DFT results

PET-OMAD-S (machine-learned potential) run on TaSi3C4 (Cm) finished: lowest zone-center optical phonon frequency (negative if imaginary) = 148.7 cm-1
GGA-PBE run on GaAlNSb (Pmm2) (remark: doubtful: it includes the strain energy of another functional's geometry) finished: heat of formation = -0.11 eV per atom
GGA-PBEsol run on MnVP2 (Pmn21) finished: maximum first-shell bond length around vanadium = 2.381 angstrom
PBE+D3(BJ) run on Hf4SSe6Te (P3m1), -1.5% uniaxial strain along [1-100] finished: cell parameter a = 3.671 angstrom, unit-cell parameter c = 24.57 angstrom, D_calc = 7.734 g/cm^3, mean nearest-neighbour (NN) spacing = 2.649 angstrom, shortest Se–neighbor distance in the first coordination shell = 2.632 angstrom, maximum first-shell bond length around selenium = 2.682 angstrom
r²SCAN+rVV10 run on IrCoSi2 (Pmn21) finished: density of states within about 0.2 eV of the Fermi energy = 0.352 states/eV per atom
GGA-PBE run on zinc-blende SiGe, +1.5% biaxial strain in the (001) plane finished: lowest zone-center optical phonon frequency (negative if imaginary) = 392.4 cm-1
PBE+D3 run on InGaS2 (P-6m2) finished: cell volume per atom = 24.2 Å³/atom
LDA run on SrAg2Si2 (I4/mmm), at 1 GPa finished: cell volume per atom = 18.9 Å³/atom [expt.: SrAg2Si2 (I4/mmm) at ambient pressure: volume 20.11 Å³/atom (diffraction)]
LDA run on ZrSiC2 (P3m1), +0.8% biaxial strain in the (0001) plane finished: calculated minimum direct band gap = 0.941 eV
SevenNet-0+D3(BJ) (machine-learned potential) run on Sr2BiNbO6 (Amm2) finished: heat of formation = -2.39 eV per atom
HSE06@PBE run on Si5P6O25 (R-3), +2.4% biaxial strain in the (0001) plane finished: calculated minimum direct band gap = 7.382 eV
RPBE run on ZrWO4 (Pc) finished: density of states within about 0.4 eV of the Fermi energy = 0.381 states/eV per atom
GGA-PBE run on HfTi3Si4 (Pmmm) finished: density of states within about 0.2 eV of the Fermi energy = 0.536 states/eV per atom
r²SCAN run on HfMo2TiO8 (Pm), at 8 GPa finished: cell volume per atom = 11.0 Å³/atom
MACE-MPA-0 (machine-learned potential) run on hexagonal CdS finished: elastic stiffness constant C44 = 12.79 GPa, νH = 0.369, longitudinal wave speed cL in a polycrystal = 3.940 km s⁻¹, vt (polycrystal) = 1.798 km s⁻¹, Debye temperature from elastic wave velocities = 202.8 K [expt.: C44 15 GPa (wurtzite, 300 K), Poisson's ratio 0.38 (hexagonal, polycrystal, 293 K), longitudinal speed of sound 4.5 km/s (single crystal, 300 K, piezoelectrically active mode), transverse speed of sound 1800 m/s, or 1.8 km/s (hexagonal, class 6mm, piezoelectrically stiffened shear mode v4D), Debye temperature 219 K (wurtzite, 0 K)]
GGA-PBE run on wurtzite ZnO (P63mc), +0.8% uniaxial strain along [1-100] finished: calculated E_gap = 0.73 eV [expt.: unstrained ZnO (P63mc): band gap 3.2 eV (bulk)]